[vdW-DF-cx] AlRu in Pm-3m, no. 221, lattice fixed to that of RuSi: average DOS within approximately ±0.2 eV of the Fermi level = 0.712 states/eV per atom, mean magnitude of the group velocity on the Fermi surface = 6.082 10⁵ m/s, direction-averaged Drude plasma frequency = 8.246 eV, direction-averaged ρλ = 5.362 10⁻¹⁶ Ω m²
[DFT-PBEsol] N4Ti3Zr in Pm-3m, no. 221: average DOS within approximately ±0.2 eV of the Fermi level = 0.412 states/eV per atom
[DFT (LDA)] C3TaTi2 in P-3m1, no. 164: average DOS within approximately ±0.2 eV of the Fermi level = 0.261 states/eV per atom
[DFT-PBEsol] SrCu2Sb2 in P-3m1: average DOS within approximately ±0.2 eV of the Fermi level = 0.437 states/eV per atom, direction-averaged Drude plasma frequency = 4.035 eV, ab-plane unscreened plasma frequency = 4.150 eV, Drude ħω_p (c-axis component) = 3.797 eV, direction-averaged ρλ = 18.50 10⁻¹⁶ Ω m², ρλ perpendicular to the c-axis = 17.23 10⁻¹⁶ Ω m²
[DFT-PBEsol] WC-type NTa: average DOS within approximately ±0.2 eV of the Fermi level = 0.035 states/eV per atom
[DFT-PBEsol] Nb2TaW in F-43m, no. 216: average DOS within approximately ±0.2 eV of the Fermi level = 1.044 states/eV per atom, mean magnitude of the group velocity on the Fermi surface = 6.148 10⁵ m/s, direction-averaged Drude plasma frequency = 8.630 eV, direction-averaged ρλ = 4.842 10⁻¹⁶ Ω m²
[DFT-PBEsol] Cu3Au-type Ir3Nb, lattice fixed to that of HfIr3: average DOS within approximately ±0.2 eV of the Fermi level = 0.407 states/eV per atom, mean magnitude of the group velocity on the Fermi surface = 5.895 10⁵ m/s, direction-averaged Drude plasma frequency = 5.372 eV, direction-averaged ρλ = 12.55 10⁻¹⁶ Ω m²
[DFT-r2SCAN] Y2C in R-3m, +3% biaxial strain in the (0001) plane: average DOS within approximately ±0.2 eV of the Fermi level = 0.794 states/eV per atom, mean magnitude of the group velocity on the Fermi surface = 1.955 10⁵ m/s, direction-averaged Drude plasma frequency = 1.772 eV, ab-plane unscreened plasma frequency = 2.041 eV, Drude ħω_p (c-axis component) = 1.044 eV, direction-averaged ρλ = 28.23 10⁻¹⁶ Ω m²
[DFT-PBEsol] hexagonal B2Mg, P = 10 GPa: average DOS within approximately ±0.2 eV of the Fermi level = 0.225 states/eV per atom, mean magnitude of the group velocity on the Fermi surface = 8.614 10⁵ m/s, direction-averaged Drude plasma frequency = 7.377 eV, ab-plane unscreened plasma frequency = 7.463 eV, Drude ħω_p (c-axis component) = 7.202 eV, direction-averaged ρλ = 8.515 10⁻¹⁶ Ω m²; vs experiment: B2Mg (P6/mmm): plasma energy 6.3 eV (roughly, along c, from the spectral weight below 1.7 eV, at room temperature, by ellipsometry and reflectivity, on a single crystal); B2Mg (P6/mmm) at ambient pressure: plasma energy 6.3 eV (in the basal plane, 295 K, ellipsometry and reflectivity)
[DFT (LDA)] SnYZn in P63/mmc, no. 194: average DOS within approximately ±0.2 eV of the Fermi level = 0.457 states/eV per atom
[DFT-PBEsol] MoNTi in R3m, no. 160: average DOS within approximately ±0.2 eV of the Fermi level = 0.550 states/eV per atom, mean magnitude of the group velocity on the Fermi surface = 3.756 10⁵ m/s, Hill shear modulus = 61.72 GPa, Hill Young's modulus EH = 170.8 GPa, second-order elastic constant C11 = 405.1 GPa, second-order elastic constant C12 = 133.8 GPa
[DFT-r2SCAN] MoTi in Pm-3m, no. 221: average DOS within approximately ±0.2 eV of the Fermi level = 1.711 states/eV per atom, mean magnitude of the group velocity on the Fermi surface = 4.272 10⁵ m/s, direction-averaged Drude plasma frequency = 8.529 eV, direction-averaged ρλ = 3.676 10⁻¹⁶ Ω m²
[DFT-PBEsol] Ti4CN2 in I4/mmm: average DOS within approximately ±0.2 eV of the Fermi level = 0.591 states/eV per atom, Hill shear modulus = 136.6 GPa, Hill Young's modulus EH = 344.2 GPa, second-order elastic constant C11 = 459.9 GPa, second-order elastic constant C12 = 159.5 GPa, second-order elastic constant C13 = 121.4 GPa
[PBE+SOC] NbTaW2 in F-43m, no. 216: average DOS within approximately ±0.2 eV of the Fermi level = 0.695 states/eV per atom, mean magnitude of the group velocity on the Fermi surface = 6.602 10⁵ m/s
[optB88-vdW] CuTaW2 in P4mm, no. 99: average DOS within approximately ±0.2 eV of the Fermi level = 0.480 states/eV per atom, mean magnitude of the group velocity on the Fermi surface = 3.835 10⁵ m/s
[PBE+SOC] NaCl-type SbSc: average DOS within approximately ±0.2 eV of the Fermi level = 0.185 states/eV per atom, mean magnitude of the group velocity on the Fermi surface = 6.783 10⁵ m/s
[DFT (LDA)] VWSi4 in P4/mmm: average DOS within approximately ±0.2 eV of the Fermi level = 0.307 states/eV per atom
[DFT-r2SCAN] kotulskite (PdTe): average DOS within approximately ±0.2 eV of the Fermi level = 0.491 states/eV per atom, mean magnitude of the group velocity on the Fermi surface = 5.919 10⁵ m/s, direction-averaged Drude plasma frequency = 5.664 eV, ab-plane unscreened plasma frequency = 5.131 eV, Drude ħω_p (c-axis component) = 6.602 eV, direction-averaged ρλ = 10.43 10⁻¹⁶ Ω m²
[PW91] InSe in Fm-3m, on the lattice of InTe: average DOS within approximately ±0.2 eV of the Fermi level = 0.604 states/eV per atom, mean magnitude of the group velocity on the Fermi surface = 7.000 10⁵ m/s
[RPBE] cubic O3Re (remark: doubtful): average DOS within approximately ±0.2 eV of the Fermi level = 0.237 states/eV per atom
[DFT-PBEsol] CsCl-type MgY: average DOS within approximately ±0.2 eV of the Fermi level = 1.262 states/eV per atom, mean magnitude of the group velocity on the Fermi surface = 3.015 10⁵ m/s, direction-averaged Drude plasma frequency = 3.789 eV, direction-averaged ρλ = 11.26 10⁻¹⁶ Ω m²
[DFT-r2SCAN] CuRu3 in P-6m2, no. 187: average DOS within approximately ±0.2 eV of the Fermi level = 0.714 states/eV per atom, mean magnitude of the group velocity on the Fermi surface = 5.223 10⁵ m/s, direction-averaged Drude plasma frequency = 6.731 eV, ab-plane unscreened plasma frequency = 7.343 eV, Drude ħω_p (c-axis component) = 5.300 eV, direction-averaged ρλ = 6.402 10⁻¹⁶ Ω m²
[DFT-PBEsol] Ag2InSn in P4/mmm, no. 123: average DOS within approximately ±0.2 eV of the Fermi level = 0.342 states/eV per atom, mean magnitude of the group velocity on the Fermi surface = 11.25 10⁵ m/s, second-order elastic constant C11 = 97.51 GPa, second-order elastic constant C12 = 63.03 GPa, second-order elastic constant C13 = 66.02 GPa, second-order elastic constant C33 = 106.7 GPa
[DFT-PBEsol] BaRh2 in Fd-3m, no. 227: average DOS within approximately ±0.2 eV of the Fermi level = 1.343 states/eV per atom, near-EF spin polarization = -3.21 %, maximum site-projected spin moment = 0.046 μB